Computed values

[PET-OMat-S (machine-learned potential)] cubic Pt2Nb (space group Fd-3m): E_f = -0.3 eV atom⁻¹
[r2SCAN+rVV10] monoclinic NiMo5 (space group C2/m) (remark: doubtful: it includes the strain energy of another functional's geometry): E_f = 0.3 eV atom⁻¹
[PBEsol] monoclinic Mg2BeTe2Se (space group Cm): E_f = -0.7 eV atom⁻¹
[PBEsol] orthorhombic In3CoSb3 (space group Fmm2): E_f = 0.2 eV atom⁻¹
[HSE06] trigonal ZnHg3Cd2S6 (space group P3m1): E_f = -0.5 eV atom⁻¹
[HSE06] rhombohedral TiBi2CaO6 (space group R3) (remark: doubtful: it includes the strain energy of another functional's geometry): E_f = -2.2 eV atom⁻¹
[PET-OMat-S (machine-learned potential)] tetragonal GaNi2Mn (space group P4/mmm) (remark: not the ground state): E_f = -0.3 eV atom⁻¹; vs measured: GaNi2Mn (Fm-3m): formation enthalpy = -119 kJ/mol (give or take 0.04, by high-temperature direct reaction calorimetry)
[SOGGA] tetragonal ZnSnPb2S4 (space group P4/mmm): E_f = -0.4 eV atom⁻¹